Q: What does r2SCAN-L give for MgScCu3Ag in R3m?
A: The average volume per atom is 15.7 Å3/atom.

Task: estimate the PET-OMat-S (machine-learned potential) result for WPt2Ni in No. 119.
Answer: average volume per atom 14.4 Å3/atom

Q: What does PET-MAD-S 1.6 (machine-learned potential) give for Cu3Au-type Pt3In?
A: The average volume per atom is 16.2 Å3/atom.
In experiments on it, the volume is 15.86 Å³/atom (diffraction).

Task: estimate the GGA-PBEsol result for GaP in No. 136.
Answer: average volume per atom 21.2 Å3/atom
When GaP (F-43m) is measured, the volume is 20.24 Å³/atom (diffraction).

Task: estimate the BEEF-vdW result for NiSc2S4 in No. 12 (remark: not the ground state).
Answer: average volume per atom 20.2 Å3/atom

Q: What does PET-OMat-S (machine-learned potential) give for rhombohedral BiFeO3 in R3c (+1% biaxial strain in the (10-10) plane)?
A: The average volume per atom is 13.1 Å3/atom.
In experiments on unstrained BiFeO3 (R3c), the volume is 12.47 Å³/atom (295 K, diffraction).

Task: estimate the optB86b-vdW result for Ti2MoSn in No. 123.
Answer: average volume per atom 17.1 Å3/atom

Task: estimate the WC result for SnPbSeTe in No. 5.
Answer: average volume per atom 30.5 Å3/atom

Q: What does GGA-PBEsol give for Na2SrSbH in No. 123?
A: The average volume per atom is 23.3 Å3/atom.

Task: estimate the r2SCAN+D3(BJ) result for KNaBaSn in No. 216.
Answer: average volume per atom 34.9 Å3/atom

Task: estimate the MACE-MPA-0 (machine-learned potential) result for Ca2HfVSb4 in No. 10.
Answer: average volume per atom 27.1 Å3/atom

Task: estimate the r2SCAN meta-GGA result for ScNb2Mo in No. 71.
Answer: average volume per atom 18.4 Å3/atom

Q: What does PET-MAD-S 1.6 (machine-learned potential) give for A15 V3Si (-2% uniaxial strain along [110])?
A: The average volume per atom is 12.7 Å3/atom.
When unstrained V3Si (Pm-3n) is measured, the volume is 13.03 Å³/atom (diffraction).

Q: What does HISS give for Ti4CN3 in No. 47?
A: The average volume per atom is 9.4 Å3/atom.

Q: What does rMS-RPBEl give for Pd2Ga3 in No. 164?
A: The average volume per atom is 16.3 Å3/atom.

Task: estimate the r2SCAN meta-GGA result for Zr6ZnP2 in No. 189.
Answer: average volume per atom 19.2 Å3/atom

Task: estimate the PBEsol+D3(BJ) result for CuAl3Ga2O8 in Imm2.
Answer: average volume per atom 9.5 Å3/atom

Q: What does r2SCAN meta-GGA give for CsScCdF6 in No. 149?
A: The average volume per atom is 20.4 Å3/atom.

Task: estimate the GGA-PBEsol result for Cu2Ge in No. 225.
Answer: average volume per atom 14.6 Å3/atom

Task: estimate the r2SCAN meta-GGA result for KRhO2 in R-3m.
Answer: average volume per atom 12.6 Å3/atom

Task: estimate the GGA-PBEsol result for ordered In0.75Al0.25As0.5Sb0.5 in No. 25.
Answer: average volume per atom 29.9 Å3/atom

Q: What does DFT-LDA give for MgSrPdAg in R3m?
A: The average volume per atom is 22.9 Å3/atom.

Q: What does GGA-PBEsol give for Ca3SSe2 in No. 164?
A: The average volume per atom is 24.3 Å3/atom.

Task: estimate the SevenNet-0 (machine-learned potential) result for ordered In0.5Al0.5P in No. 115 (at 0.5 GPa).
Answer: average volume per atom 23.2 Å3/atom

Q: What does AM05 give for Ti2Pt2InSb in I-42d?
A: The average volume per atom is 19.4 Å3/atom.

Q: What does GGA-PBEsol give for PbCd2Te3 in Pmn21?
A: The average volume per atom is 37.0 Å3/atom.

Q: What does PET-OMat-S (machine-learned potential) give for Sc3In3GaN7 in No. 160 (-1% biaxial strain in the (0001) plane)?
A: The average volume per atom is 11.7 Å3/atom.

Q: What does SCAN give for ordered ScTe0.5S0.5 in No. 194?
A: The average volume per atom is 21.0 Å3/atom.

Task: estimate the optB88-vdW result for In3Ga2AsSb4 in R3m.
Answer: average volume per atom 33.1 Å3/atom

Task: estimate the mBEEF result for Ti2VSi3 in Amm2 (at 12 GPa).
Answer: average volume per atom 12.9 Å3/atom

Q: What does PET-OMat-S (machine-learned potential) give for ZnHg2Cu3 in No. 164?
A: The average volume per atom is 15.6 Å3/atom.

Q: What does GGA-PBEsol give for Na2CaSnBr6 in No. 146?
A: The average volume per atom is 31.2 Å3/atom.